[DFT (PBE)] zirconium(IV) nitride (I-43d, cubic): density = 4.87 g/cm³, energy above competing phases = 188 meV/atom, cohesive energy = 7.02 eV/atom [experiment: Zr3N4 (cubic (c-Zr3N4), I-43d): density = 7.15 g/cm³]
[DFT (r2SCAN)] thortveitite-type Mn2P2O7 (C2/m): formation energy = -2.3 eV per atom
[DFT (r2SCAN)] YIrPtSi2 (P4/nmm): bulk modulus = 184 GPa
[DFT (PBE)] SrCa2Br6 (C2/m): calculated band gap = 4.7 eV
[r2SCAN+rVV10] RbNaPtSe2 (rubidium sodium platinum selenide) (Cmc21, orthorhombic): bulk modulus = 34 GPa
[r2SCAN+U] La2NiTcO6 (lanthanum nickel technetium oxide) (P21/c, monoclinic): volume = 13 Å³ per atom
[DFT (r2SCAN)] CaAg2Fe2S5 (calcium silver iron sulfide) (Cmc21, orthorhombic): largest atomic moment = 3.39 μB, magnetisation = 0.00 T, lead of parallel spins over the best other order = -473 meV per magnetic atom
[DFT (r2SCAN)] PbZr5Te3Se (P3m1, trigonal): shear modulus = 52 GPa, Young's modulus = 133 GPa
[DFT (r2SCAN)] La13Mn2Cu2Ag2 (Immm): density = 6.23 g/cm³, energy above competing phases = 80 meV/atom, cohesive energy = 3.76 eV/atom, states at Fermi level = 1.17 per eV per atom
[r2SCAN+U] Fe2O3 (C2/c): lead of parallel spins over the best other order = -219 meV per magnetic atom
[DFT (PBE)] tungsten aluminum boride MAB phase: density = 10.47 g/cm³, energy above competing phases = -20 meV/atom, cohesive energy = 6.33 eV/atom, states at Fermi level = 0.20 per eV per atom
[DFT (r2SCAN)] InPS4 (I-4, tetragonal): calculated band gap = 2.9 eV [experiment: band gap = 3.44 eV]
[r2SCAN+U+rVV10] lithium manganese(III) oxide (Cmc21, orthorhombic): largest atomic moment = 3.28 μB, magnetisation = 0.00 T, lead of parallel spins over the best other order = -62 meV per magnetic atom [experiment: LiMnO2 (Pmmn): ordered moment = 3.69 μB (for Mn, 11 K, neutron powder diffraction)]
[DFT (r2SCAN)] Cs4IO6(IO3)2 (R-3m, rhombohedral) (remark: the magnetic order is undecided): net magnetic moment = 0.2 μB per atom
[DFT (r2SCAN)] lanthanum beryllate (Ima2, orthorhombic): density = 6.13 g/cm³, energy above competing phases = 164 meV/atom, cohesive energy = 6.50 eV/atom [experiment: La2Be2O5 (monoclinic, C2/c): density = 6.061 g/cm³ (single crystal)]
[r2SCAN+D4] POIBr2 (Pnma, orthorhombic): calculated least direct gap = 2.94 eV
[hybrid DFT (HSE06)] CaSnSe2 (calcium tin selenide) (R-3m, rhombohedral): calculated band gap = 1.4 eV
[PBE with spin-orbit coupling, by independent particles and with the shift to HSE06's gap] Tl2Au4Se3 (Pmmn), gap: HSE06, wavelength: 589, thickness: 500: electronic permittivity by independent particles with spin-orbit coupling = 13.33
[DFT (PBE)] ordered Hf0.5Zr0.5Re2 (P-3m1, trigonal): volume = 17 Å³ per atom
[DFT (r2SCAN)] Sr2MnIrO6 (Cmc21): largest atomic moment = 2.46 μB, magnetisation = 0.19 T, lead of parallel spins over the best other order = 30 meV per magnetic atom
[r2SCAN+rVV10] Cs2AuInCl6 (cesium gold indium chloride) (I4/mmm, tetragonal): net magnetic moment = 0.0 μB per atom
[DFT (r2SCAN)] Li6PdI8 (lithium palladium iodide) (Fm-3m, cubic): volume = 29 Å³ per atom
[DFT (PBE)] barium monoferrite (Ama2, orthorhombic): net magnetic moment = 0.0 μB per atom
[r2SCAN+U] LiMn2GaO6 (lithium manganese gallium oxide) (R3, rhombohedral): formation energy = -2.0 eV per atom
[DFT (r2SCAN)] TiNbHg8 intermetallic (Pm-3m, cubic): shear modulus = 16 GPa, Young's modulus = 43 GPa
[r2SCAN0] Cs2LiAl3F12 (cesium lithium aluminum fluoride) (R-3m, rhombohedral): volume = 13 Å³ per atom [experiment: volume = 13.71 Å³/atom (diffraction)]
[r2SCAN+rVV10] BaCu6P2 (barium copper phosphide) (P4/mmm, tetragonal): formation energy = -0.4 eV per atom
[r2SCAN+U] Sr2CoTiO6 (strontium cobalt titanium oxide) (Fm-3m, cubic): density = 5.60 g/cm³, energy above competing phases = 39 meV/atom
[spin-polarised G0W0 from HSE06 (with PBE+U's spin-orbit coupling added)] hausmannite (trimanganese tetraoxide), start: HSE06: band gap by G0W0 from HSE06 with spin-orbit coupling = 3.36 eV, splitting of the conduction edge between the spins by G0W0 from HSE06 with spin-orbit coupling = 0.00 eV, margin from the conduction edge up to the lowest empty d level by G0W0 from HSE06 with spin-orbit coupling = 0.00 eV
[DFT (r2SCAN)] CrTh2N3 (Immm): density = 10.55 g/cm³, energy above competing phases = -83 meV/atom, cohesive energy = 6.57 eV/atom, states at Fermi level = 0.12 per eV per atom [experiment: density = 10.623 g/cm³ (U2CrN3 type, X-ray density)]
[hybrid DFT (HSE06)] FrPdF3 (francium palladium fluoride) (R-3m, rhombohedral): volume = 19 Å³ per atom
[DFT (r2SCAN)] NH4SnI5 (P-42m, tetragonal), no spin: volume = 38 Å³ per atom